HgZn3S2Te2 [P3m1], -2% biaxial strain in the (0001) plane by Stillinger-Weber (force field) => volume 24.9 Å³ per atom
ordered Hg$_{0.25}$Cd$_{0.75}$S$_{0.5}$Se$_{0.5}$ [Pmm2, No. 25] by Stillinger-Weber (force field) => volume 26.3 Å³ per atom
columbite TiO$_{2}$, -2% uniaxial strain parallel to [010] by GGA-PBE => volume 10.4 Å³ per atom; vs experimental value: unstrained TiO2 (P42/mnm): volume = 10.41 Å³/atom (diffraction)
Mg2Pb3S4Se [Imm2], +3% biaxial strain in the (001) plane by PET-MAD-S 1.6 (machine-learned potential) => volume 24.9 Å³ per atom
TaNbC2 [P-6m2] by GGA-PBE => volume 13.2 Å³ per atom
Mn-Pd-Zn compound Mn$_{2}$PdZn [P4/mmm, No. 123] by GGA-PBE (remark: not the ground state) => volume 14.7 Å³ per atom
As1 Ga3 P1 Sb1 [Imm2, No. 44] by r2SCAN+D3(BJ) => volume 23.4 Å³ per atom
K2NiF4-type Sr$_{2}$MnO$_{4}$, under 6 GPa by SevenNet-0 (machine-learned potential) => volume 12.7 Å³ per atom; vs experimental value: Sr2MnO4 (I4/mmm) at ambient pressure: volume = 12.80 Å³/atom (diffraction)
C1 Si4 Sn3 [Pm, No. 6], +1.6% uniaxial strain parallel to [100] by MACE-MPA-0 (machine-learned potential) => volume 22.4 Å³ per atom
C2 Mo1 Si1 [R3m, No. 160] by PET-OMat-S (machine-learned potential) => volume 11.6 Å³ per atom
Co-Ni-Cu compound CoNi$_{2}$Cu$_{2}$ [R$\bar{3}$m, No. 166] by PET-OMat-S (machine-learned potential) => volume 11.2 Å³ per atom
In6Ga2Te7S [Amm2], -2% uniaxial strain along [100] by PET-OMat-S (machine-learned potential) => volume 31.5 Å³ per atom
Ag2 Ge1 Pb1 Te4 [Ama2, No. 40] by GGA-PBEsol => volume 29.8 Å³ per atom
strontium lead tin oxide (Sr$_{2}$PbSnO$_{6}$) [C2/m, No. 12], +3% equibiaxial strain in (001) by CHGNet 0.3.0+D3(BJ) (machine-learned potential) => volume 14.8 Å³ per atom
Ti-Ag-Al compound TiAgAl$_{2}$ [P4/mmm, No. 123], under 6 GPa by SevenNet-0 (machine-learned potential) => volume 15.6 Å³ per atom
yttrium scandium indium nitride (YSc$_{2}$InN$_{4}$) [I4/mmm, No. 139], +0.75% uniaxial strain parallel to [100] by PET-MAD-S 1.6 (machine-learned potential) => volume 12.6 Å³ per atom
Ge1 Ni6 Si5 [Pmm2, No. 25], -1.2% equibiaxial strain in (001) by GFN1-xTB (tight binding) (remark: doubtful: it relaxed to a cell whose proportions differ from the given one's by over 8%) => volume 13.1 Å³ per atom
Ruddlesden–Popper Li$_{2}$SrNb$_{2}$O$_{7}$ [I4/mmm, No. 139] by SevenNet-l3i5 (machine-learned potential) => volume 12.4 Å³ per atom; vs experimental value: volume = 11.76 Å³/atom (diffraction)
lithium magnesium oxide (LiMg$_{2}$O$_{4}$) [Imma, No. 74] by PET-OMat-S (machine-learned potential) => volume 10.1 Å³ per atom
rock-salt TiN [Fm-3m] by GGA-PBEsol => volume 9.3 Å³ per atom; vs experimental value: volume = 9.49 Å³/atom (diffraction)
lanthanum scandium nitride (LaSc$_{3}$N$_{4}$) [Cmmm, No. 65] by BLYP => volume 13.8 Å³ per atom
Ba-Zr-Pb compound BaZrPb$_{6}$ [P4/mmm, No. 123] by GGA-PBEsol => volume 28.9 Å³ per atom
Ni-In-Sn compound Ni$_{5}$In$_{4}$Sn$_{3}$ [I4mm, No. 107] by GGA-PBE => volume 18.3 Å³ per atom
Si2GeSn [P3m1], +1.5% uniaxial strain along [11-20] by GFN1-xTB (tight binding) => volume 25.2 Å³ per atom
bismuth ruthenium iron oxide (Bi$_{2}$RuFeO$_{6}$) [R3, No. 146], -1% equibiaxial strain in (0001) by PET-OMat-S (machine-learned potential) => volume 13.2 Å³ per atom
barium tin oxide (BaSnO$_{3}$) [R$\bar{3}$, No. 148] by MACE-MPA-0 (machine-learned potential) => volume 16.9 Å³ per atom; vs experimental value: BaSnO3 (Pm-3m): volume = 13.87 Å³/atom (diffraction)
Ni2GeSi [P21/m], at 7.5 GPa by PW91 => volume 12.5 Å³ per atom
tin strontium titanium oxide (SnSrTi$_{2}$O$_{6}$) [Amm2, No. 38] by MACE-MPA-0 (machine-learned potential) => volume 12.8 Å³ per atom
magnesium tin oxide (Mg$_{2}$Sn$_{3}$O$_{5}$) [I$\bar{4}$m2, No. 119] by MACE-MPA-0 (machine-learned potential) => volume 18.0 Å³ per atom
wurtzite GaAs [P6$_{3}$mc, No. 186] by PET-OMat-S+D3(BJ) (machine-learned potential) => volume 23.0 Å³ per atom; vs experimental value: GaAs (F-43m): volume = 22.59 Å³/atom (diffraction)
ordered KSn$_{0.5}$Ge$_{0.5}$O$_{2}$ [C2, No. 5] by LAK => volume 17.4 Å³ per atom
ordered W$_{0.625}$Mo$_{0.375}$ [P2, No. 3], under 4 GPa by GGA-PBE => volume 15.8 Å³ per atom